First-principles data

MgFeF4 (space group Cmmm, No. 65); PBEsol; unit-cell edge length a: 6.674 Å; unit-cell parameter b: 6.821 Å; lattice constant c: 3.025 Å; ρ_calc: 3.765 g/cm³; mean NN distance: 1.996 Å; minimum nearest-neighbour distance: 1.983 Å
HfGe2SiO8 (space group Cmmm, No. 65), neutral Ge monovacancy, vs. pure elements, 24 atoms/cell; PBE (remark: doubtful: it includes the strain energy of another functional's geometry); formation enthalpy: 9.46 eV
zinc-blende Si0.5Ge0.5(110) surface, 5.9 Å slab, dangling bonds saturated with H; r²SCANh; theoretical smallest valence-to-conduction band gap at the same k-point: 2.269 eV
YBiAlGaO6 (space group R3, No. 146); PBEsol; average volume per atom: 11.0 Å3/atom
ordered In0.8Al0.2As(010) surface (space group Cm, No. 8), 8.6 Å thick layer; PBE; surface energy σ: 0.48 J/m²
ScYN2 (space group P3m1), Cd substituting for Sc (site 2 of 3), 1 in 9; r2SCAN (remark: doubtful: the moment doesn't fit the electron count, so bands are partly filled on this k-mesh); net spin magnetic moment per cell: 0.598 Bohr magnetons; maximum atom-resolved spin moment: 0.043 Bohr magnetons
Sc3Al2N5 (space group C2/m), (110) surface, 11.6 Å film; PBEsol; mean NN distance: 1.997 Å; slab thickness d between the centres of the outermost atoms: 10.84 Å; minimum nearest-neighbour distance: 1.776 Å
ordered CdSe0.5Te0.5(11-20) surface (space group P3m1, No. 156), 6.8 Å thick layer; RPBE; ionisation energy: 5.54 eV
Sr2HfSiO6 (space group Fm-3m, No. 225); PBEsol; average volume per atom: 11.5 Å3/atom
AgO(101) surface (space group P42/mmc, No. 131), 8.3 Å thick layer; r²SCAN+D3(BJ); work function Φ: 5.53 eV
Au, (111)-oriented film, ~12 Å thick, outermost Au replaced by Pd; PBE (remark: doubtful); near-Fermi-level density of states (DOS, window half-width ≈ 0.2 eV): 0.578 states/eV per atom
TiGeSi (space group Fdd2, No. 43); PBE; unit-cell edge length a: 4.939 Å; unit-cell parameter b: 8.703 Å; lattice constant c: 8.468 Å; ρ_calc: 5.423 g/cm³; mean NN distance: 2.596 Å; minimum nearest-neighbour distance: 2.596 Å
c-BN(110) surface, 8.9 Å thick layer; PBE; theoretical electronic band gap: 2.31 eV [observed: bulk BN (cubic, F-43m): band gap 6.0 eV (uncertainty 0.5 eV, X-ray emission spectra)]
NbMo (space group Cmm2, No. 35), W incorporated on the Nb sublattice (site 3 of 3), 16.7% W doping; r2SCAN; near-Fermi-level density of states (DOS, window half-width ≈ 0.4 eV): 0.629 states/eV per atom
Cs2AgBiI5Br (space group I4mm, No. 107); PBEsol; ρ_calc: 5.221 g/cm³; mean NN distance: 3.131 Å; unit-cell edge length a: 8.432 Å; lattice constant c: 11.60 Å; average distance from Br to its 2 nearest neighbors: 2.816 Å; average distance from I to its 2 nearest neighbors: 2.983 Å
HfMoC(11-20) surface (space group P3m1, No. 156), 7.8 Å thick layer; PBEsol; near-Fermi-level density of states (DOS, window half-width ≈ 0.2 eV): 0.783 states/eV per atom
Ag2ZnSiO4 (space group Pc), Ge substituting for Si, 1 in 4; optB88-vdW; theoretical widest band gap in the vicinity of the Fermi level: 0.593 eV; theoretical occupied-unoccupied gap: 0.593 eV
Sn2GeSeTe2 (space group P3m1, No. 156), neutral Sn antisite on the Te site (next to 6 Sn), 24 atoms/cell; PBEsol; theoretical occupied-unoccupied gap: 0.000 eV
hematite (Fe2O3); PBEsol; near-Fermi-level density of states (DOS, window half-width ≈ 0.2 eV): 0.791 states/eV per atom; spin polarization around the Fermi energy: -98.29 %; maximum atom-resolved spin moment: 0.864 Bohr magnetons [observed: ordered moment 4.9 μB (hematite, for Fe, bulk)]
LaGa2, (11-20)-oriented film, ~8 Å thick, outermost Ga replaced by Ge; PBEsol; mean NN distance: 2.738 Å; out-of-plane distance between the outermost atoms: 6.519 Å; nearest-neighbor distance between a substituted site and the rest of the film: 2.489 Å
wurtzite AlAs (space group P63mc), (10-10) surface, 3.5 Å film; LDA; ionisation energy: 5.83 eV [observed: AlAs (F-43m): ionisation energy 6 eV]
Li2HfN2(10-11) surface (space group P-3m1, No. 164), 10.0 Å thick layer; optB88-vdW (remark: doubtful: it includes the strain energy of another functional's geometry); surface energy σ: 2.46 J/m²
ordered Cd0.75Zn0.25Se(010) surface (space group Cm, No. 8), 6.3 Å thick layer; PBEsol; ionisation energy: 5.84 eV
TiSnSe4 (space group P2/m, No. 10), nanosheet, 1 ML; LDA; work function Φ: 5.92 eV
TaMo3S5Se3 (space group Pm, No. 6), Cl incorporated on the S sublattice (site 3 of 5), 10% Cl doping; GFN1-xTB (tight binding); near-Fermi-level density of states (DOS, window half-width ≈ 0.4 eV): 0.185 states/eV per atom
TaNbAsP (space group Pc, No. 7); PBE; bulk modulus K: 182 GPa
ordered CoI0.5Cl1.5, nanosheet; PBE (remark: doubtful); work function Φ: 5.81 eV
vacancy-ordered double perovskite Cs2SnCl6 (space group Fm-3m), (110) surface, 7.3 Å film; PET-MAD-S 1.6 (machine-learned potential); surface energy σ: 0.12 J/m²
MgCd2Zn3O6 (space group Cm, No. 8), neutral Cd monovacancy (site 1 of 2), 36 atoms/cell; PBE+D3(BJ); net spin magnetic moment per cell: 1.987 Bohr magnetons; maximum atom-resolved spin moment: 0.296 Bohr magnetons
As2Se3 (space group P21/c, No. 14), nanosheet, 2 monolayers; PBEsol+D3; theoretical electronic band gap: 1.03 eV [observed: bulk As2Se3 (P21/c): band gap 1.99 eV (single crystal, 10 K, electroabsorption)]
Hf2ZrCN2 (space group P3m1, No. 156), S incorporated on the C sublattice, 1 in every 4 substituted; PBEsol; unit-cell edge length a: 3.257 Å; lattice constant c: 7.946 Å; average nearest-neighbor distance at the 6-coordinate dopant site: 2.444 Å; relative variation of the volume per atom: 2.949 %
D019 WCo3 (space group P63/mmc, No. 194), neutral Co antisite on the W site, 24 atoms/cell; PBE; near-Fermi-level density of states (DOS, window half-width ≈ 0.4 eV): 0.912 states/eV per atom; spin polarization around the Fermi energy: -17.04 %; net spin magnetic moment per cell: 12.37 Bohr magnetons; maximum atom-resolved spin moment: 1.966 Bohr magnetons